Calculated properties

* silica (I-4), biaxial ε_∥ = +0.75%, (110) plane: PBE ΔE vs. the undeformed cell 0.103 meV/atom, mean biaxial stress (tension positive) 0.451 GPa
* CuCr2Se4 (Fd-3m), +1.6% uniaxial strain along [001], other dimensions held: PBEsol D(E) averaged from about 0.4 eV below to about 0.4 eV above E_F 0.352 states/eV per atom, spin polarization near E_F 66.67 %, maximum spin magnetic moment on a single atom 2.778 μ_B, ΔE vs. the undeformed cell 1.830 meV/atom, uniaxial stress (+ tensile, − compressive) 1.988 GPa [measured: unstrained CuCr2Se4 (spinel, Fd-3m): ordered moment 2.8079 μB (for Cr, 4.2 K, B site)]
* LaYO3 (P3m1): TPSS computed minimum direct band gap 4.607 eV
* O3-nickel dioxide, initial space group R-3m: LDA total-energy difference E − E_I4/m -11.84 meV/atom
* pyrochlore yttrium pyrogermanate, +1.2% [111] uniaxial strain: LAK computed minimum direct band gap 4.564 eV
* NbNi4Li3O8 (C2/m), spins antiparallel between neighbouring (010) planes: PBE (remark: doubtful) net magnetization 0.04 Bohr magnetons per atom
* CuPt-ordered InP0.5As0.5 (R3m), biaxial ε_∥ = +1%, (0001) plane: PBEsol frequency of the lowest Γ-point optical mode (negative values denote imaginary frequencies) 46.32 cm⁻¹
* NiIrSi2 (Pmn21): r2SCAN E_f -0.64 eV/atom
* palladium (Fm-3m): PBE cell volume per atom 15.3 A^3/atom [measured: volume 14.71 Å³/atom (diffraction)]
* GaCuBr4 (C2/m): PBE+D3(BJ) (remark: doubtful) reciprocal of the direction-averaged inverse hole effective mass 1.531 m₀
* Sn2HfBa3O9 (P4/mmm): PBE cell volume per atom 14.7 A^3/atom
* CoPd (R-3m), at 4.5 GPa: LDA net magnetization 1.07 Bohr magnetons per atom [measured: CoPd (phase not stated) at ambient pressure: saturation moment per atom 1.16 μB]